compound & space group & case & theory & remark & result & observed \\
\hline
rhombohedral lanthanum iron oxide & R-3c, rhombohedral & at 5 GPa & LDA & - & density of states within about 0.2 eV of the Fermi level 0.661 states/eV per atom; spin polarisation near the Fermi level -68.73 %; largest spin moment on one atom 2.594 μB & LaFeO3 (Pnma) at ambient pressure: ordered moment = 4.65 μB (for Fe, 43 K, neutron powder diffraction) \\
AgCu4Sn & F-43m & - & WC & - & density of states within about 0.2 eV of the Fermi level 0.393 states/eV per atom & - \\
Ca2 Co1 O3 & P-3m1, trigonal & - & PBEsol & - & density of states within about 0.2 eV of the Fermi level 0.763 states/eV per atom; spin polarisation near the Fermi level -100 %; shear modulus (Hill average) 46.39 GPa; Young's modulus (Hill average) 125.4 GPa; elastic constant C11 193.2 GPa; elastic constant C12 146.7 GPa & - \\
In1 Mg2 Rh4 Zr1 & P4/mmm, tetragonal & - & HSE06 & doubtful: the average over energy may be far from the value at the Fermi level itself, and can even change the other way & density of states within about 0.2 eV of the Fermi level 0.165 states/eV per atom & - \\
tantalum(IV) selenide (TaSe$_{2}$) & R-3m, rhombohedral & - & r²SCAN+rVV10 & - & density of states within about 0.2 eV of the Fermi level 0.530 states/eV per atom; mean Fermi velocity 5.069 10⁵ m/s & - \\
tantalum diboride (TaB$_{2}$) & R-3m, rhombohedral & - & LDA & - & density of states within about 0.2 eV of the Fermi level 0.415 states/eV per atom; mean Fermi velocity 5.593 10⁵ m/s & - \\
Lu2Ru3Pt & R-3m & - & vdW-DF & - & density of states within about 0.2 eV of the Fermi level 0.726 states/eV per atom & - \\
β-elemental tin & - & +1.6% biaxial strain in the (100) plane & PBEsol & - & density of states within about 0.2 eV of the Fermi level 0.473 states/eV per atom; mean Fermi velocity 12.69 10⁵ m/s; energy relative to the unstrained cell 1.635 meV/atom; mean in-plane stress, positive in tension 0.444 GPa & - \\
B2 NiMn & - & - & r2SCAN & - & density of states within about 0.2 eV of the Fermi level 0.533 states/eV per atom; mean Fermi velocity 4.160 10⁵ m/s; spin polarisation near the Fermi level -39.80 %; largest spin moment on one atom 3.879 μB & - \\
Ge4 Lu1 Ta1 & Amm2, orthorhombic & - & LDA & - & density of states within about 0.2 eV of the Fermi level 0.293 states/eV per atom & - \\
ordered Hf$_{0.75}$Ti$_{0.25}$Ir & Imm2, orthorhombic & -1% biaxial strain in the (100) plane & optB88-vdW & - & density of states within about 0.2 eV of the Fermi level 0.697 states/eV per atom & - \\
Ag1 Nb4 Pd1 & Cmmm, orthorhombic & on the lattice of Zr4PdAg & HSE06 & - & density of states within about 0.2 eV of the Fermi level 1.257 states/eV per atom & - \\
Mo1 Pt1 & P2$_{1}$/m, monoclinic & - & HSE06 & - & density of states within about 0.2 eV of the Fermi level 0.634 states/eV per atom & - \\
FeB-type hafnium monosilicide & - & +1.12% shear strain between [010] and [100] & r2SCAN & - & density of states within about 0.2 eV of the Fermi level 0.205 states/eV per atom; energy relative to the unstrained cell 1.011 meV/atom; shear stress 1.710 GPa & - \\
Al1 Dy1 Mg1 Pb2 & P3m1, trigonal & - & N12 & - & density of states within about 0.2 eV of the Fermi level 1.571 states/eV per atom; spin polarisation near the Fermi level -79.80 %; largest spin moment on one atom 4.314 μB & - \\
Ag1 Ba1 Cu1 Sr1 & F-43m, cubic & on the lattice of BaSrPdAg & HISS & - & density of states within about 0.2 eV of the Fermi level 0.696 states/eV per atom; mean Fermi velocity 5.320 10⁵ m/s & - \\